{"compound": "orthorhombic perovskite SrHfO3", "space_group": "Pnma", "method": "HSE06@PBE", "calculated band gap [eV]": 6.10, "experiment": "SrHfO3 (Pnma): band gap = 6.1 eV (film, spectroscopic ellipsometry)"}
{"compound": "Si5Ge3Sn2", "space_group": "Imm2", "method": "PET-MAD-S 1.6 (machine-learned potential)", "average volume per atom [Å3/atom]": 23.6}
{"compound": "PbSiC2", "space_group": "P3m1", "system": "(11-20) facet, 6.8 Å film", "method": "PET-OMat-S (machine-learned potential)", "surface energy γ [J/m²]": 0.97}
{"compound": "SnPt2S6", "space_group": "C2/m", "method": "r²SCAN+D3(BJ)", "calculated lowest direct band-gap energy E_dir [eV]": 1.661}
{"compound": "CdZn4Se5", "space_group": "Cm", "system": "neutral Se vacancy defect (site 4 of 5), 30-atom cell, from the pure elements", "method": "PBE+D3(BJ)", "remark": "doubtful: it includes the strain energy of another functional's geometry", "E_form [eV]": 3.42}
{"compound": "HfTiS2Se2", "space_group": "Pm", "method": "PBEsol", "electronic DOS in a window of about ±0.4 eV centered on the Fermi energy [states/eV per atom]": 0.206}
{"compound": "α-Sr2VO4", "space_group": "I4/mmm", "method": "PBEsol", "electronic DOS in a window of about ±0.2 eV centered on the Fermi energy [states/eV per atom]": 0.337, "DOS spin polarization near E_F [%]": 82.65, "largest local magnetic moment (spin contribution) [Bohr magnetons]": 0.745}
{"compound": "Y2CdP2Br2", "space_group": "R3m", "method": "PBEsol", "B_0 [GPa]": 39}